According to r²SCAN, rocksalt scandium nitride (under uniaxial strain of +1.5% in the [111] direction) has a calculated band gap of 0.3 eV. As measured, unstrained ScN (Fm-3m) has a band gap of 0.9 eV.
At the HSE06 level, Zn6SeTe5 (P3m1) shows a calculated band gap of 1.6 eV.
At the HSE06 level, ZrRhAg2 (I4/mmm, no. 139) shows a calculated band gap of 0.0 eV.
At the PBEsol level, ZrTi2B6 (R-3m, no. 166) (lattice parameters set to Ti2GaB6 values) shows a calculated band gap of 0.0 eV.
According to r2SCANh+SOC, CaY2O4 (Cmcm) has a calculated band gap of 4.5 eV.
At the LDA level, beta-NaFeO2-type zinc germanium nitride shows a calculated band gap of 2.0 eV. Experiment gives it a band gap of 3.2 eV (powder, diffuse reflectance at room temperature).
At the AM05 level, NbVW (P4/nmm, no. 129) shows a calculated band gap of 0.0 eV.
At the PBEsol level, Sr3BAsO3 (P63/mmc, no. 194) shows a calculated band gap of 1.9 eV.
At the PBEsol+D3(BJ) level, Mg7CdO8 (Pmmm) (on the lattice of Mg7ZnO8) shows a calculated band gap of 3.3 eV.
At the HSE06 level, InGa3N4 (P-4m2) (+0.75% uniaxial strain along [100]) shows a calculated band gap of 2.0 eV. When InGa3N4 (alloy, P63mc) is measured, the band gap is 2.55 eV (film, 105 nm, 295 K, optical transmission).
According to HLE16, BaSrScSbO6 (Cm, no. 8) has a calculated band gap of 3.2 eV.
According to r²SCAN, BaCo2C2 (I4/mmm, no. 139) has a calculated band gap of 0.0 eV.